DFT (LDA) run on bcc gold finished: lattice constant a = 3.234 Å
DFT (r2SCAN) run on PtSn₄ [Ccce], +1.5% uniaxial strain parallel to [001] (remark: doubtful: the k-mesh, or the interpolation on it, may be too coarse) finished: lattice constant a = 6.439 Å, lattice constant c = 6.555 Å [measured: PtSn4 (Ccce): a = 6.426, b = 11.381, c = 6.397 Å (diffraction, on the paper's own axes)]
PBE+U run on NaFe₄V₃O₁₂ [P1̄] finished: lattice constant a = 5.975 Å, lattice constant b = 6.679 Å, lattice constant c = 6.685 Å
DFT (PBEsol) run on PbGa₂O₄ [Ama2] finished: lattice constant a = 8.564 Å, lattice constant b = 9.368 Å, lattice constant c = 5.253 Å, density = 6.472 g/cm³, mean distance to the nearest neighbour = 1.905 Å [measured: a = 8.575, b = 9.424, c = 5.22 Å (diffraction, on the paper's own axes)]